Calculated properties

According to PET-OMat-S (machine-learned potential), InAu2Sb (space group P21/m) (remark: without LO-TO splitting) has a highest Γ-point phonon frequency of 131 cm-1.

At the PBEsol level, Y2Rh5P2 (space group P4/mmm) (remark: without LO-TO splitting) shows a highest Γ-point phonon frequency of 400 cm-1.

According to SevenNet-l3i5 (machine-learned potential), SrMg2Ta2O8 (space group R3m) (remark: without LO-TO splitting) has a highest Γ-point phonon frequency of 1026 cm-1.

At the HSE06 level, Al2B2P3As (space group P3m1) (remark: without LO-TO splitting) shows a highest Γ-point phonon frequency of 749 cm-1.

At the PBEsol level, Ca2Pt2Li (space group Immm) (remark: without LO-TO splitting) shows a highest Γ-point phonon frequency of 443 cm-1.

According to r2SCAN, KBaSrO6At (space group F-43m) (remark: without LO-TO splitting) has a highest Γ-point phonon frequency of 714 cm-1.

According to GFN1-xTB (tight binding), InB3NP3 (space group Pm) (remark: without LO-TO splitting) has a highest Γ-point phonon frequency of 958 cm-1.

At the r²SCAN+D3(BJ) level, C10H8Br2Fe (space group P21) (at 3 gigapascals) (remark: without LO-TO splitting) shows a highest Γ-point phonon frequency of 3281 cm-1. As measured, C10H8Br2Fe (P21) at ambient pressure has a highest zone-centre phonon of 3110 cm⁻¹ (powder, 295 K, FTIR in KBr pellet).